Calculated properties

We ran DFT-HSE06 on the (11-20) surface of Gd2CCl (R-3m) (5.5 Å film) and found that its computed band-gap energy is 0.0 eV. When a (010) film of K2N2Cl (about 8 Å thick (on the ordered crystal's own axes), with Cs for the outermost K) is calculated with DFT-r2SCAN, the computed band-gap energy is 0.0 eV. We ran DFT-HSE06 on a (311)-oriented surface of Ag3Te (Pm-3m) (7.7 Å thick film) and found that its computed band-gap energy is 0.6 eV. When a (010)-oriented surface of IrPTe (Pca21) (6.1 Å thick film) is calculated with DFT-HSE06, the computed band-gap energy is 1.5 eV. When the (001) surface of Ca3Ni4In4 (I-43m) (7.7 Å film) is calculated with DFT-HSE06, the computed band-gap energy is 0.0 eV. We ran DFT-HSE06 on Cs2PbCd2Se4 (C2/m) and found that its computed band-gap energy is 2.2 eV. When a (101)-oriented surface of Ta5WRu4 (P4/mmm) (9.4 Å thick film) is calculated with DFT-HSE06, the computed band-gap energy is 0.0 eV. We ran DFT-HSE06 on Co8Al3Si5 (P1) and found that its computed band-gap energy is 0.0 eV. We ran DFT-HSE06 on MgScZr (I4mm) and found that its computed band-gap energy is 0.0 eV. We ran AM05 on Mg3La3Cu3As5P (P31m) and found that its computed band-gap energy is 0.5 eV. When a (001)-oriented surface of NiAl12 (Im-3) (7.5 Å thick film) is calculated with DFT-HSE06, the computed band-gap energy is 0.0 eV. We ran DFT-HSE06 on a 2D sheet of manganese bromide (P63mc) (1L) and found that its computed band-gap energy is 3.9 eV. In the lab, MnBr2 (P-3m1) shows a band gap of 5.1 eV (film, 2 layers, 1.7 K, scanning tunnelling spectroscopy).